DFT results

According to r²SCAN, BaMnPF (space group P4/nmm, no. 129) has a net spin moment of 0.00 μ_B/atom. According to r2SCAN+U, NaMnCl3 (space group P-6c2) has a maximum magnetic moment on an individual atom of 4.51 Bohr magnetons, a saturation magnetization of 0.00 T and an E(lowest non-FM order) − E(FM) of -14.2 meV per magnetic atom. According to r²SCAN, CsCeTa2O7 (space group P4/mmm, no. 123) has an elastic shear modulus of 44 GPa and a Young's modulus of 112 GPa. At the r²SCAN level, Ni4B3N3 (space group P3m1, no. 156) shows a density of 6.52 g/cm³, an energy relative to competing phases of 162 meV per atom, a cohesive energy (E_coh) of 5.82 eV atom⁻¹ and a DOS at the Fermi level of 0.45 per eV per atom. At the HSEsol level, chalcopyrite LiInTe2 shows a cell volume per atom of 32.4 A^3/atom. According to r2SCAN+DMFT on the frontier bands at 600 K, paramagnetic, Li2RhO3 (space group C2/m, no. 12) (bands: r2scan, kelvin: 600) has a long-lived local moment along one axis from paramagnetic DMFT on the frontier bands of 1 Bohr magnetons. At the GGA-PBE level, BaNi2V2O8 (space group R-3, no. 148) shows a cell volume per atom of 13.1 A^3/atom. When it is measured, the volume is 12.58 Å³/atom (diffraction). At the r2SCAN+U level, Zn2CrO4 (space group I-42d, no. 122) shows a maximum magnetic moment on an individual atom of 1.54 Bohr magnetons, a saturation magnetization of 0.00 T and an E(lowest non-FM order) − E(FM) of -1 meV per magnetic atom. At the GW (G0W0@r2SCAN) level, LiAlSiS4 (space group I-4, no. 82) shows a computed bandgap energy of 5.32 eV. According to HSE, K2PtAs2Se6 (space group P-3, no. 147) has a computed bandgap energy of 1.30 eV. At the r²SCAN level, Gd6InSn (space group Fm-3m, no. 225) shows a net spin moment of 5.91 μ_B/atom. According to HSE, LiYZr7O16 (space group F-43m, no. 216) has a formation enthalpy of -3.42 eV atom⁻¹. According to GGA-PBE, Na3Mn4O8 (space group C2/m, no. 12) has a computed smallest direct band-gap energy Eg,dir of 0.88 eV. According to r²SCAN, Eu2AsI (space group R-3m, no. 166) has an elastic shear modulus of 21.7 GPa and a Young's modulus of 52 GPa. According to HSE, Li2HgO2 (space group Fddd) has a computed smallest direct band-gap energy Eg,dir of 4.56 eV. At the r²SCAN level, GdTa4C5 (space group R-3m, no. 166) shows a formation enthalpy of -0.63 eV atom⁻¹. According to r²SCAN, IrAsTe (space group P213, no. 198) has a net spin moment of 0.00 μ_B/atom. According to r²SCAN, Ca2MnRuGe2 (space group P-4m2, no. 115) has a formation enthalpy of -0.55 eV atom⁻¹. According to r²SCAN, Sr2PI (space group R-3m, no. 166) has a r2SCAN electronic dielectric constant of 5.15. At the r²SCAN level, Sc2Mn3Rh (space group P63/mmc) shows a ΔE = E(FM) − E(lowest order, noncollinear included) of 164 meV per magnetic atom. According to r2SCAN+U, LiY5Mo2O12 (space group Cm, no. 8) has a maximum magnetic moment on an individual atom of 1.00 Bohr magnetons and a saturation magnetization of 0.00 T. According to r²SCAN, CsAg2F5 (space group I41md) has a net spin moment of 0.00 μ_B/atom. At the r2SCAN+rVV10 level, CdPdCl6 (space group R-3, no. 148) shows a formation enthalpy of -0.86 eV atom⁻¹. According to r2SCAN+rVV10, SrBe(OH)4 (space group C2, no. 5) has a formation enthalpy of -1.92 eV atom⁻¹.